formula	symmetry	system	method	remark	result	expt.
TaNb2B2	P4/mbm, tetragonal	(001)-plane biaxial strain: +1.5%	DFT (r2SCAN)	-	calculated energy band gap 0.00 eV	-
Pb5C4Ge	R3m	-	MACE-MPA-0 (machine-learned potential)	doubtful: it includes the strain energy of another functional's geometry	ΔH_f 1.24 eV/atom	-
TiMo	Pm-3m, cubic	-	DFT (PBEsol)	-	DOS near E_F (about ±0.2 eV) 1.611 states/eV per atom; avg. Fermi velocity v_F 4.493 10⁵ m/s	-
ordered Si0.5Ge0.5	R-3m, rhombohedral	+2% [11-20] uniaxial strain	DFT (PBE)	without LO-TO splitting	top zone-centre optical mode 462 cm-1	Si0.5Ge0.5 (diamond-type random alloy, Fd-3m): highest zone-centre phonon = 490 cm⁻¹ (film, 300 K, Raman scattering)
Sr2HfTiO6	P4/mmm	-	DFT (LDA)	-	cell volume per atom 12.5 Å³ per atom	-
SnWO5	I4mm, tetragonal	-	DFT (PBEsol)	-	electron effective mass 0.99 m0	-
SiC	P-6m2, hexagonal	(0001)-plane biaxial strain: +1.2%	DFT (LDA)	-	electron effective mass 0.32 m0	unstrained SiC (α, P63mc): electron mass = 0.6 m_e (averaged effective mass)
MnVAsSb	P3m1, trigonal	-	SevenNet-l3i5 (machine-learned potential)	without LO-TO splitting	top zone-centre optical mode 219 cm-1	-
PbMgSeTe	R3m, rhombohedral	-	revPBE	-	directionally averaged hole effective mass (harmonic mean) 0.292 m0	-
ordered CdS0.4Se0.2Te0.4	R3m, rhombohedral	-	DFT (LDA)	-	cell volume per atom 28.2 Å³ per atom	-
Ca3Mg3N4	P2/m, monoclinic	-	DFT (PBE)	-	lowest zone-center optical phonon frequency (negative if imaginary) 57.89 cm-1	-
ScIn3O6	R3, rhombohedral	-	DFT (PBE)	doubtful	directionally averaged hole effective mass (harmonic mean) 1.981 m0	-